DFT results

Formula & Symmetry & Functional & Longitudinal speed of sound in a polycrystal [km/s] & Transverse speed of sound in a polycrystal [km/s] & Elastic Debye temperature [K] & experiment \\
\hline
cubic indium nitride & - & PET-MAD-S 1.6 (machine-learned potential) & 5.526 & 2.785 & 372.1 & InN (wurtzite, P63mc): Debye temperature 660 K (calorimetric, calorimetry) \\
Si (silicon) & - & PET-MAD-S 1.6 (machine-learned potential) & 8.355 & 4.923 & 596.5 & longitudinal speed of sound 9.04 km/s, transverse speed of sound 5.84 km/s (approximate), Debye temperature 645 K (single crystal, 280 K) \\
CoCu & P4/mmm & DFT-PBE & 5.158 & 2.434 & 361.5 & - \\
YScAl4N6 & Cm & DFT-PBE & 8.639 & 4.965 & 756.8 & - \\
Ga2Al4As2PSb3 & Pm & r2SCAN+D3(BJ) & 5.222 & 2.998 & 338.3 & - \\
Al₅InP₂As₃Sb & Cm & PET-MAD-S 1.6 (machine-learned potential) & 5.465 & 3.105 & 356.6 & - \\
AlGa₃As₃Sb & Pmm2 & PET-MAD-S 1.6 (machine-learned potential) & 4.738 & 2.764 & 315.4 & - \\
3C-silicon carbide & - & DFT (LDA) & 12.13 & 7.621 & 1151 & longitudinal speed of sound 11.2 km/s (cubic), Debye temperature 1200 K (3C, 300 K); SiC (phase not stated): transverse speed of sound 7.74 km/s (ceramic, SiC-B grade, density 3.23 g/cm3) \\
GaAs (gallium arsenide) & - & vdW-DF-cx & 4.825 & 2.798 & 322.6 & longitudinal speed of sound 5.24 km/s, transverse speed of sound 3.35 km/s (single crystal, 300 K, piezoelectrically active shear mode), Debye temperature 345 K (zincblende, 0 K, from elastic constants) \\
ScInAl₂O₆ & R3 & DFT-PBE & 7.757 & 4.367 & 664.9 & - \\
In₃Ga₂P₂As₃ & Imm2 & PET-OMat-S (machine-learned potential) & 4.461 & 2.538 & 283.8 & - \\
AlIn₂GaAs₂Sb₂ & Pmm2 & PET-MAD-S 1.6 (machine-learned potential) & 4.124 & 2.284 & 247.6 & - \\
Zn₃CdSe₄ & P4̄3m & Stillinger-Weber (force field) & 4.460 & 2.376 & 274.3 & - \\
GaSb (gallium antimonide) & - & DFT-PBE & 3.972 & 2.333 & 247.7 & longitudinal speed of sound 4.26 km/s (298 K), transverse speed of sound 2.52 km/s, Debye temperature 266 K \\
Ge₅C₃ & P4̄3m & GFN1-xTB (tight binding) & 6.267 & 3.570 & 475.8 & - \\
3C-germanium carbide & - & MACE-MPA-0+D3(BJ) (machine-learned potential) & 7.525 & 4.391 & 631.3 & - \\
In₂GaAl₃Sb₅As & Cm & PET-OMat-S (machine-learned potential) & 4.075 & 2.299 & 242.4 & - \\
Ga₄Al₂AsP₅ & P1 & GFN1-xTB (tight binding) & 5.725 & 3.235 & 381.1 & - \\
TaSi & Fm3̄m & MACE-MPA-0 (machine-learned potential) & 4.863 & 3.111 & 401.2 & - \\
In₂AlGaSb₄ & I4̄ & PBE+D3(BJ) & 3.915 & 2.191 & 228.7 & - \\
NaCl (sodium chloride) & - & PBEsol+D3(BJ) & 4.837 & 2.779 & 333.4 & longitudinal speed of sound 4550 m/s (halite), transverse speed of sound 2.71 km/s (rock salt), Debye temperature 321 K (0 K) \\
zinc-blende InP & F-43m & GFN1-xTB (tight binding) & 4.733 & 2.359 & 263.8 & longitudinal speed of sound 4.99 km/s, transverse speed of sound 3.1 km/s, Debye temperature 420 K (zincblende, 273 K, calorimetric) \\
zinc-blende copper(I) chloride & - & DFT-PBEsol & 4.142 & 1.515 & 193.4 & longitudinal speed of sound 3.512 km/s (zincblende, Hill average from single-crystal stiffnesses, ultrasonic pulse), transverse speed of sound 1.456 km/s (zincblende, Hill average from single-crystal stiffnesses, ultrasonic pulse), Debye temperature 180 K (from elastic constants, from measured elastic constants with the piezoelectric term) \\
Na₃Ba₂SrP₃ & Amm2 & DFT-PBEsol & 4.451 & 2.664 & 294.2 & - \\
Ta₃Nb & Fm3̄m & DFT-PBE & 4.365 & 2.086 & 265.4 & Nb0.25Ta0.75 (alloy, Im-3m): Debye temperature 260 K \\
In₄SbP₃ & P4̄3m & MACE-MPA-0+D3(BJ) (machine-learned potential) & 4.355 & 2.161 & 237.9 & - \\
β-mercury sulfide & F4̄3m & Stillinger-Weber (force field) & 3.622 & 1.775 & 202.6 & HgS (cinnabar, P3121): longitudinal speed of sound 2.4 km/s, transverse speed of sound 1.27 km/s; HgS (phase not stated): Debye temperature 152 K (calorimetric, extrapolated to 0 K) \\
In₂Al₂As₂SbP & Pm & DFT-PBE & 4.641 & 2.618 & 288.4 & - \\
InGa₂Al₂P₅ & Imm2 & DFT (LDA) & 6.316 & 3.543 & 426.7 & - \\
MnZnS₂ & P4/mmm & DFT (LDA) & 5.562 & 3.189 & 428.8 & - \\
zinc-blende GaP & F-43m & GFN1-xTB (tight binding) & 5.700 & 3.220 & 377.4 & longitudinal speed of sound 6.32 km/s (298 K), transverse speed of sound 3.75 km/s, Debye temperature 444 K (from the low-temperature elastic constants, on a single crystal) \\
GaAl₃B₂As₄P₂ & Cm & PET-OMat-S (machine-learned potential) & 6.287 & 3.612 & 446.7 & - \\